Computed values

## zinc-blende GaP (F-43m)
r2SCAN, harmonic results
r2SCAN wavenumber of the lowest Γ-point optical phonon (negative when imaginary): 360 1/cm
highest q = 0 phonon frequency from the analytic part of the r2SCAN dynamical matrix: 360 1/cm
min. cell-doubling phonon freq. (r2SCAN, imaginary as negative): 84 1/cm
r2SCAN imaginary soft-mode frequency (most negative value, 0 if none): 0 1/cm
highest r2SCAN phonon frequency: 396 1/cm
mean vibrational frequency from the r²SCAN functional: 251 1/cm
expt.: highest zone-centre phonon 367 cm⁻¹ (zinc blende, Raman spectroscopy)

## NaAl4W3Re4O27 (Pmc2_1), wavelength: 633, thickness: 10
r2SCAN results
redness (a*): 9
colour coordinate b*: -19
C*ab: 21
solar absorption efficiency of a flat surface: 53 %
visible light transmission (VLT) at 10 nm film thickness: 94 %
width of the spectral range with hyperbolic behavior: 0.38 eV

## Cs2Zn3Sn2Bi6 (I-43m)
r2SCAN results
cell volume per atom: 34 A^3/atom

## Sc4FeRu4Rh (P4/m), (001) surface
r2SCAN results
surface formation energy: 2.3 J/m2

## Zr6TiN6H2 (R-3m)
a calculation of the electrons' pair interaction (RPA screening on LDA's bands) results
screened Coulomb interaction parameter μ: 0.21

## Ir3Ga3Ge4 (Im-3m)
r2SCAN results
redness minus yellowness (a* − b*): 11

## NbV2O3 (P4/mmm)
r2SCAN results
crystallographic density Dx: 6.10 g cm⁻³
decomposition energy (negative if stable): 71 meV/atom
cohesive energy of the solid: 6.23 eV atom⁻¹
DOS at the Fermi level: 0.60 per eV per atom

## Pd3SnO8 (P2_1/c)
r2SCANh results
cell volume per atom: 11 A^3/atom